{"compound": "Ga2SeS", "space_group": "P-6m2", "method": "PET-OMat-S+D3(BJ) (machine-learned potential)", "cell volume per atom [Å3/atom]": 23}
{"compound": "BiNO4", "space_group": "I41/amd", "method": "SevenNet-l3i5 (machine-learned potential)", "remark": "without LO-TO splitting", "highest optical phonon frequency at Γ [1/cm]": 837}
{"compound": "Rb2Ge2Cl3I3", "space_group": "Pmmm", "method": "PBE", "cell volume per atom [Å3/atom]": 36}
{"compound": "In2AuGaP4", "space_group": "Pmm2", "method": "PET-MAD-S 1.6 (machine-learned potential)", "cell volume per atom [Å3/atom]": 23}
{"compound": "Nb4CN3", "space_group": "Pm-3m", "method": "PBE", "crystallographic density Dx [g/cm³]": 8.107, "mean NN distance [Å]": 2.217, "cell length a [Å]": 4.434, "mean distance d_avg of the 6 nearest atoms from the Nb site [Å]": 2.217}
{"compound": "TeSe5", "space_group": "C2", "system": "ε_biax = +1.2% in the (001) plane", "method": "PBEsol", "calculated band gap Eg [eV]": 0.2}
{"compound": "NbTaNa2O6", "space_group": "Fm-3m", "system": "+1% strain applied along the [110] axis", "method": "r2SCAN", "CBM effective mass [mₑ]": 0.43}
{"compound": "MnPbCl2I2", "system": "isolated sheet, in-plane εxx = εyy = +4.8%", "method": "PBEsol", "calculated band gap Eg [eV]": 1.9}
{"compound": "Sc4YAlN6", "space_group": "C2", "method": "r2SCAN", "remark": "doubtful", "CBM effective mass [mₑ]": 0.29}
{"compound": "CoFePt2Ni4", "space_group": "Pmmm", "method": "LDA", "cell volume per atom [Å3/atom]": 11}
{"compound": "NbTaLi2O6", "space_group": "R-3", "system": "ε_biax = -0.8% in the (0001) plane", "method": "TPSS", "directionally averaged hole effective mass (harmonic mean) [mₑ]": 1.664}
{"compound": "NaSbSeTe", "space_group": "R3m", "method": "GW (G₀W₀@PBE)", "calculated minimum vertical band gap [eV]": 1.704}
{"compound": "MoWCr2N4", "space_group": "P3m1", "method": "PET-OMat-S (machine-learned potential)", "elastic modulus C44 [GPa]": 176.2, "Poisson's ratio (Voigt–Reuss–Hill average)": 0.231, "polycrystalline longitudinal sound velocity [km s⁻¹]": 7.392, "transverse wave speed cT in a polycrystalline solid [km s⁻¹]": 4.370, "Debye temperature from elastic wave velocities [K]": 685.6}
{"compound": "Ag2SeBr6", "space_group": "Fm-3m", "method": "PET-MAD-S 1.6 (machine-learned potential)", "cell volume per atom [Å3/atom]": 29}
{"compound": "Nb2CN", "space_group": "P4/mmm", "method": "r2SCAN", "cell volume per atom [Å3/atom]": 11}
{"compound": "Nb", "space_group": "Im-3m", "method": "PBEsol", "cell volume per atom [Å3/atom]": 18, "lab value": "volume = 18.56 Å³/atom (diffraction)"}